| compound | symmetry | theory | volume per atom [Å3/atom] | experiment |
|---|---|---|---|---|
| B2 CoGa | Pm-3m | PBEsol | 11.4 | volume 11.98 Å³/atom (diffraction) |